Simulation summary

When W2TeMoO12 [Pmmm, orthorhombic] (at 4.5 GPa) is calculated with PBEsol, the computed bandgap energy is 0.19 eV.
We ran MACE-MPA-0 (machine-learned potential) on CaHf2O5 [Cmcm, orthorhombic] (+1.5% biaxial strain in the (001) plane) and found that its strain energy per atom is 5.818 meV atom⁻¹ and its average in-plane stress (tensile positive) is 4.184 GPa.
We ran PBE on Ta3Zr2N5 [R-3m, rhombohedral] and found that its heat of formation is -1.24 eV atom⁻¹.
We ran PBEsol+D3 on chalcopyrite LiGaSe2 (remark: doubtful: it includes the strain energy of another functional's geometry) and found that its heat of formation is -0.91 eV atom⁻¹.
We ran HSE06 on TaTe4 [P4/mcc, tetragonal] (-3.6% biaxial strain in the (001) plane) and found that its computed bandgap energy is 0.00 eV. In the lab, unstrained TaTe4 (P4/mcc) shows a band gap of 0 eV (metallic, no gap).
When Cd2SiMoO7 [Cm, monoclinic] is calculated with PBEsol (remark: without LO-TO splitting), the highest Γ-point phonon frequency is 943 cm-1.
We ran PBE+D3(BJ) on SeS [P2, monoclinic] (at 1.5 GPa) and found that its cell volume per atom is 21.9 Å³/atom.
When SnWO5 [Pm] (+2.4% uniaxial strain along [100], other dimensions held) is calculated with PBE, the strain energy per atom is 3.506 meV atom⁻¹ and the σ (uniaxial, tension positive) is 3.015 GPa.